According to HISS, Ni6Pd3Pt (space group No. 6) (18% unlike-species pairs, Pm ordering) (remark: doubtful: it includes the strain energy of another functional's geometry) has an E − E(Pm order, 54% unlike pairs) of -11.55 meV atom⁻¹.
According to evGW@r2SCAN, LaS4V (space group No. 88) has a computed band gap of 2.51 eV.
According to HSE06+D3(BJ), C10H6Ga2F4N4 (space group C2/m) (+3% uniaxial strain along [001], other dimensions held) (remark: doubtful) has a direction-averaged hole mass m_h (harmonic mean) of 3.038 mₑ.
According to LDA, AsF5Mg (space group No. 71) (remark: doubtful: it includes the strain energy of another functional's geometry) has a heat of formation of -2.71 eV per atom.
According to r2SCAN, Al5CoNi (space group No. 160) has a ρ of 4.358 g cm⁻³, a mean nearest-neighbor separation of 2.494 Å, an a-axis length of 2.785 Å, a unit-cell edge length c of 42.96 Å and an avg. NN distance at the Ni site (12 neighbors) of 2.619 Å.
According to r2SCAN, ZrNi4S4 (space group I-42m) has a ρ of 5.045 g cm⁻³, a mean nearest-neighbor separation of 2.219 Å, an a-axis length of 5.358 Å, a unit-cell edge length c of 10.42 Å and an avg. NN distance at the Zr site (4 neighbors) of 2.412 Å.
According to optB88-vdW, In4SSeTe2 (space group No. 160) ((0001) biaxial strain, ε = +0.75%) has a computed direct band gap of 0.181 eV.
According to HSE12, Mg2AgAl (space group P63/mmc) (on the lattice of Mg2CuAl) has a computed band gap of 0.00 eV.
According to SOGGA11, CoC4N2H4F2 (space group No. 65) (remark: not the ground state; doubtful: it includes the strain energy of another functional's geometry) has a heat of formation of -0.22 eV per atom.
According to PET-MAD-S 1.6 (machine-learned potential), AgAuTe8Tl2 (space group No. 2) has a V/N of 31.7 Å³/atom.
At the rigid-ion Morse (force field) level, Sr2MnO3 (space group C2/c) (remark: not the ground state) shows a polycrystalline shear modulus in the Voigt-Reuss-Hill approximation of 24.30 GPa, a polycrystalline Young's modulus (Hill) of 64.60 GPa, a ν_VRH of 0.329, a v_L (polycrystal) of 4.457 km s⁻¹, a transverse sound velocity v_t of the polycrystalline aggregate of 2.249 km s⁻¹ and a Debye temperature from elastic constants of 297.8 K.
According to r2SCAN+SOC, C6Hf2Nb7 (space group No. 1) (remark: doubtful: it includes the strain energy of another functional's geometry) has a heat of formation of -0.77 eV per atom.
According to PET-MAD-S 1.6 (machine-learned potential), Au2CuSb (space group No. 123) has a polycrystalline shear modulus in the Voigt-Reuss-Hill approximation of 11.35 GPa, a polycrystalline Young's modulus (Hill) of 32.90 GPa, a C11 of 126.8 GPa, a C12 of 108.8 GPa, a C13 of 103.8 GPa and a C33 of 106.5 GPa.
According to HSE06+D3, Ga2SSe (space group No. 11) has a computed band gap of 2.25 eV.
At the WC level, CaPt4Sb4Sr (space group No. 99) shows a DOS near E_F (about ±0.2 eV) of 0.497 states/eV per atom.
At the HSE06 level, 3R-AgInO2 (applied [11-20]–[0001] shear of +1.2%) shows a computed direct band gap of 2.521 eV. In experiments on unstrained AgInO2 (3-layer polytype, R-3m), the smallest direct gap is 3.0 eV (powder, diffuse reflectance).
According to MS2, AlNaO2 (space group No. 194) has a computed band gap of 1.95 eV.
At the PBEsol+DMFT level, Mn4CoGe (space group Cmmm) shows a largest persistent d-electron local moment in the paramagnet of 1.397 μB, a largest instantaneous d-shell moment m_inst of 2.409 μB and a quasiparticle mass enhancement of 2.525.
According to r2SCAN, Ca3O6S (space group No. 148) has a heat of formation of -2.46 eV per atom.
At the LDA (VWN) level, AuCo2Sn (space group No. 123) ((100) biaxial strain, ε = +1%) shows a DOS near E_F (about ±0.2 eV) of 0.935 states/eV per atom, a mean Fermi velocity ⟨v_F⟩ of 1.826 10⁵ m/s, a spin polarization ratio near the Fermi energy of -67.56 % and a maximum site-projected spin moment of 0.638 μB.
At the PBEsol level, HfKO6TiY (space group No. 216) (under 2 GPa) (remark: doubtful) shows a direction-averaged hole mass m_h (harmonic mean) of 1.190 mₑ.
According to SevenNet-0 (machine-learned potential), Co5Ta2W (space group No. 47) has a polycrystalline shear modulus in the Voigt-Reuss-Hill approximation of 50.43 GPa, a polycrystalline Young's modulus (Hill) of 140.6 GPa, a ν_VRH of 0.394, a v_L (polycrystal) of 4.607 km s⁻¹, a transverse sound velocity v_t of the polycrystalline aggregate of 1.926 km s⁻¹ and a Debye temperature from elastic constants of 277.1 K.
At the r2SCAN level, HLa2LiO3 (space group No. 71) shows a computed band gap of 2.38 eV.
According to PBEsol, HfPdAg (space group I4mm) (-1% uniaxial strain along [110]) has a V/N of 17.0 Å³/atom.